{"formula": "orthorhombic Cs₂PdSe₂", "sg": "Immm", "xc": "r²SCAN0", "computed E_gap [eV]": 2.7}
{"formula": "triclinic C₂N₂Se₂Sn", "sg": "P-1", "xc": "PBE0-1/3", "computed E_gap [eV]": 4.1}
{"formula": "monoclinic AsBiPbRb₂Sn", "sg": "Cm", "xc": "DFT-HSE06", "computed E_gap [eV]": 0.3}
{"formula": "tetragonal BFe₃", "sg": "I-42m", "case": "+1.5% isotropic strain within the (001) plane", "xc": "HISS", "computed E_gap [eV]": 0.0}
{"formula": "tetragonal NiPtRu₂Si₂", "sg": "P4/mmm", "xc": "DFT-PBEsol", "computed E_gap [eV]": 0.0}
{"formula": "monoclinic Ba₂InPSb", "sg": "P2₁/m", "case": "at a pressure of 1 GPa", "xc": "DFT-HSE06", "computed E_gap [eV]": 0.0}
{"formula": "hexagonal AuBiCa", "sg": "P6₃/mmc", "case": "at a pressure of 8 GPa", "xc": "HSEsol", "computed E_gap [eV]": 0.0}
{"formula": "Zn2Cd2SSeTe2", "sg": "Amm2", "case": "-2.4% biaxial strain in the (001) plane", "xc": "DFT-PBEsol", "computed E_gap [eV]": 0.4}
{"formula": "tetragonal Al₂GeO", "sg": "I-42d", "xc": "DFT-HSE06", "computed E_gap [eV]": 0.0}
{"formula": "WRu2Co", "sg": "Pmm2", "xc": "DFT-HSE06", "computed E_gap [eV]": 0.0}
{"formula": "trigonal B₂CaF₂O₃", "sg": "P31m", "case": "lattice fixed to that of SrB₂O₃F₂", "xc": "TASK", "computed E_gap [eV]": 8.5}
{"formula": "TeAsBr", "sg": "P3m1", "xc": "DD-r²SCANH", "computed E_gap [eV]": 1.5}
{"formula": "tetragonal Al₄As₅Ga", "sg": "I-4m2", "case": "-1% [110] uniaxial strain", "xc": "DFT-HSE06", "computed E_gap [eV]": 2.0}
{"formula": "orthorhombic FeMgO₂", "sg": "Pmmm", "xc": "PBEsol+DMFT", "computed E_gap [eV]": 3.2}
{"formula": "orthorhombic AgCu₄Ga₂LiS₈", "sg": "Amm2", "case": "-2% isotropic strain within the (010) plane", "xc": "DFT-PBEsol", "computed E_gap [eV]": 0.0}
{"formula": "tetragonal Hg₂MgTe₄Zn", "sg": "P-4m2", "case": "lattice fixed to that of CdHg₂ZnTe₄", "xc": "HSE12", "computed E_gap [eV]": 1.4}
{"formula": "monoclinic Al₅Ga₃N₈", "sg": "Pm", "case": "ordering with Pm symmetry, 58% of pairs unlike", "xc": "DFT (LDA)", "computed E_gap [eV]": 3.3}
{"formula": "tetragonal Nb₃Se₂", "sg": "I4/mmm", "case": "+3% isotropic strain within the (001) plane", "xc": "SCAN", "computed E_gap [eV]": 0.0}
{"formula": "tetragonal Ag₃BiSe₄", "sg": "I-42m", "xc": "MVS", "computed E_gap [eV]": 0.0}
{"formula": "orthorhombic FeIr₃", "sg": "Cmcm", "xc": "DFT-HSE06", "computed E_gap [eV]": 0.0}
{"formula": "NbCo4Al5", "sg": "P4/mmm", "xc": "DFT-r2SCAN", "computed E_gap [eV]": 0.0}
{"formula": "monoclinic Cd₄O₈SiSn", "sg": "P2/m", "xc": "evGW@r²SCAN", "computed E_gap [eV]": 2.3}
{"formula": "tetragonal AlGa₆Hg", "sg": "P4/mmm", "case": "at a pressure of 10 GPa", "xc": "WC", "computed E_gap [eV]": 0.0}
{"formula": "cubic O₂Sn", "sg": "Pa-3", "case": "shear strain of +2.25% between the [110] and [001] directions", "experiment": "unstrained O2Sn (tetragonal, P42/mnm): band gap = 3.6 eV", "xc": "GW (G0W0@r²SCAN)", "computed E_gap [eV]": 2.6}
{"formula": "Li2ThBi2", "sg": "P-3m1", "xc": "DFT-HSE06", "computed E_gap [eV]": 0.7}
{"formula": "ScRhGa", "sg": "Pnma", "case": "on the lattice of ScRhSi", "xc": "r²SCAN+SOC", "computed E_gap [eV]": 0.0}
{"formula": "cubic PbSe", "sg": "I-43m", "experiment": "PbSe (Fm-3m): band gap = 0.15 eV (12 K, laser emission)", "xc": "r²SCAN+rVV10", "computed E_gap [eV]": 2.2}
{"formula": "orthorhombic Hf₃Ru₄Zr", "sg": "Pmmm", "xc": "HISS", "computed E_gap [eV]": 0.0}
{"formula": "Hg3Mn4S3Te4", "sg": "R3m", "xc": "DFT-PBEsol", "computed E_gap [eV]": 0.0}
{"formula": "tetragonal FH₅Rb₂Sn", "sg": "I4mm", "xc": "SCAN", "computed E_gap [eV]": 2.3}
{"formula": "monoclinic GeLa₆S₂Te₃", "sg": "C2/m", "case": "+2.4% axial strain along [010] at fixed cross-section", "xc": "EV93", "computed E_gap [eV]": 0.0}
{"formula": "InGa3BP5", "sg": "R3m", "xc": "evGW0@r²SCAN", "computed E_gap [eV]": 1.0}